MgAlInTiN4 (P3m1) was studied in PBE, where its mean electron effective mass equals 0.79 m_e.
Within PBE, the (010) surface plane of LiBC5 (Amm2) (7.6 Å film) is found to have a surface energy of 3.2 J/m2.
A neutral Y antisite on the Ta site (YTa) (site 2 of 2) in LaYTa2O8 (C2) (24-atom cell) was studied in LDA, where its mean outward shift of the defect site's first shell of neighbours equals 0.261 Å and its largest shift of a host atom equals 0.360 Å.
Within r2SCAN, As substituting for Si in Ti2SiGe (C2/m) (12.5% As) (remark: doubtful: this method may have relaxed the cell to another structure than the given one) is found to have a density of states within about 0.4 eV of the Fermi level of 0.531 states/eV per atom.
Within PBE, ordered Sc0.5In0.5N (P4/mmm) is found to have a volume of 12 Å³/atom.
Within r2SCAN, CSi3 (Cm) is found to have a volume of 15 Å³/atom.
Within r2SCAN, ThCu2Ge2 (I4/mmm) is found to have a density of states within about 0.2 eV of the Fermi level of 0.310 states/eV per atom.
Experiment gives HgCr2S4 (Fd-3m) an ordered moment of 2.71 μB (for Cr, 4.2 K). HgCr2S4 (I41/amd) was studied in PBEsol, where its largest spin moment on one atom equals 2.658 μB.
Within LDA, In substituting for Zn in Mg3ZnO4 (Pm-3m) (1 in 4) (remark: doubtful: it includes the strain energy of another functional's geometry) is found to have a substitution energy of 2.2 eV.
A neutral H interstitial (H_i) in ordered Sn0.75Ge0.25S0.5Se1.5 (P-3m1) (36-atom cell, from the pure elements) was studied in PBE+D3(BJ), where its formation energy equals 0.5 eV.
Pt-site Au (AuPt) (11-fold site) in diplatinum silicide (P31m) (1 in 18) was studied in r2SCAN, where its density of states within about 0.4 eV of the Fermi level equals 0.129 states/eV per atom.
Within PBE+D3(BJ), MgPb3I8 (P2/m) is found to have a mean electron effective mass of 0.40 m_e.
Experimentally, MnP4 (P-1) has a = 5.861, b = 5.104, c = 5.836 Å (diffraction, on the paper's own axes) and a density of 4.065 g/cm³ (triclinic 2-layer (2L), 298 K, X-ray density). 2-manganese tetraphosphide was studied in PBE, where its lattice constant a equals 5.112 Å, its lattice constant b equals 5.836 Å, its lattice constant c equals 5.866 Å, its density equals 4.055 g/cm³, its mean distance to the nearest neighbour equals 2.217 Å and its shortest distance between two atoms equals 2.193 Å.
The (110) surface plane of rock-salt yttrium monoantimonide (10.8 Å film) was studied in rev-vdW-DF2, where its work function equals 4.2 eV.
Within r2SCAN, a neutral O interstitial (O_i) in Ga6P5As (P3m1) (36-atom cell, from the pure elements) is found to have a formation energy of -1.2 eV.
In the lab, undoped In2Ge2O7 (C2/m) shows a band gap of 4.43 eV. Ge-site Bi (BiGe) in cubic indium digermanate (1 in 8) was studied in r2SCAN (remark: doubtful: the moment doesn't fit the electron count, so bands are partly filled on this k-mesh), where its computed widest gap near the Fermi level equals 0.640 eV and its computed gap between filled and empty levels equals 0.000 eV.
Within LDA, Mg2Cd2ZnHgTe6 (C2) is found to have a mean electron effective mass of 0.08 m_e.
As substituting for Te in Li3SbTe4 (P-43m) (1 in 16) was studied in PBE, where its lattice constant a equals 6.791 Å, its mean distance from the doped site to its 4 nearest neighbours equals 2.747 Å and its change in volume per atom equals -1.686 %.
The (10-10) surface plane of stage-1 LiC6 (7.5 Å film) was studied in MS2, where its density of states within about 0.2 eV of the Fermi level equals 0.256 states/eV per atom.
HfSn2Se6 (C2/m) was studied in MACE-MPA-0 (machine-learned potential) (remark: doubtful: it includes the strain energy of another functional's geometry), where its formation energy equals -0.6 eV/atom.
The (10-10) surface plane of NbReSi (P-62m) (11.9 Å film) was studied in r2SCAN, where its work function equals 4.5 eV.
Within PBEsol, a neutral vacant Si site (VSi) in ordered Ge0.875Si0.125 (R3) (32-atom cell) is found to have a mean outward shift of the defect site's first shell of neighbours of -0.384 Å and a largest shift of a host atom of 1.129 Å.
Within r2SCAN, the (10-10) surface of breithauptite (NiSb) (P63/mmc) (13.6 Å film) is found to have a density of states within about 0.2 eV of the Fermi level of 0.549 states/eV per atom.
Within LDA, SnPtS4 (P2/m) (remark: doubtful: it includes the strain energy of another functional's geometry) is found to have a formation energy of -0.6 eV/atom.